Q: What does DFT-r2SCAN give for ZrMnAs (P-62m)?
A: The mean atomic volume is 17 A^3/atom.

Task: estimate the DFT-r2SCAN result for YMgCu (C2/m).
Answer: mean atomic volume 22 A^3/atom

Q: What does DFT-r2SCAN give for Sr₂Ni₄GeAs₃ (P-4m2)?
A: The mean atomic volume is 17 A^3/atom.

Q: What does DFT-r2SCAN give for ScTi₂Fe₃ (P4/mmm)?
A: The mean atomic volume is 15 A^3/atom.

Task: estimate the DFT-r2SCAN result for PdAg2Au4 (Cmmm).
Answer: mean atomic volume 17 A^3/atom

Task: estimate the r²SCAN+rVV10 result for Ca₂PbCl₆ (P-31m).
Answer: mean atomic volume 29 A^3/atom

Q: What does DFT-r2SCAN give for YSeF (yttrium selenide fluoride) (P-6m2)?
A: The mean atomic volume is 18 A^3/atom.
Experimentally, YSeF (Pnma) has a volume of 21.28 Å³/atom (diffraction).

Q: What does r²SCAN+rVV10 give for Cs₃CdCl₅ (I4/mcm)?
A: The mean atomic volume is 34 A^3/atom.

Q: What does r²SCAN+rVV10 give for C₁₂H₉GdN₂O₈ (Cc)?
A: The mean atomic volume is 10 A^3/atom.

Q: What does r²SCAN+rVV10 give for Cs₃NaAu₂As₂ (Pm)?
A: The mean atomic volume is 33 A^3/atom.

Q: What does DFT-r2SCAN give for Sr3Si4 (Immm)?
A: The mean atomic volume is 25 A^3/atom.

Task: estimate the DFT-r2SCAN result for MnCo2ZnC (P4/mmm).
Answer: mean atomic volume 11 A^3/atom

Q: What does DFT-r2SCAN give for CuIr₅S₈ (F-43m)?
A: The mean atomic volume is 17 A^3/atom.

Q: What does DFT-r2SCAN give for V₄Cr (R-3m)?
A: The mean atomic volume is 13 A^3/atom.

Task: estimate the r²SCAN+U result for RbCoCr₂O₈ (P-1).
Answer: mean atomic volume 15 A^3/atom

Task: estimate the DFT-r2SCAN result for TaNb₆W₅ (Immm).
Answer: mean atomic volume 17 A^3/atom

Q: What does DFT-r2SCAN give for Ni₅Cu₃Zn₃ (P1)?
A: The mean atomic volume is 11 A^3/atom.

Task: estimate the DFT-r2SCAN result for filled skutterudite NdOs₄As₁₂.
Answer: mean atomic volume 18 A^3/atom

Q: What does DFT-r2SCAN give for Y₃In₅O₁₂ (Ia-3d)?
A: The mean atomic volume is 14 A^3/atom.

Q: What does DFT-r2SCAN give for Zr₃CAs (Cmcm)?
A: The mean atomic volume is 17 A^3/atom.

Q: What does DFT-r2SCAN give for Ba₂Pd₃As₃ (Immm)?
A: The mean atomic volume is 23 A^3/atom.

Task: estimate the DFT-r2SCAN result for Y2Mn5B4 (Fmmm).
Answer: mean atomic volume 13 A^3/atom

Q: What does DFT-r2SCAN give for TmAuSn (F-43m)?
A: The mean atomic volume is 24 A^3/atom.
When it is measured, the volume is 23.86 Å³/atom (diffraction).

Task: estimate the DFT-r2SCAN result for Er2NiSn6 (Cmmm).
Answer: mean atomic volume 24 A^3/atom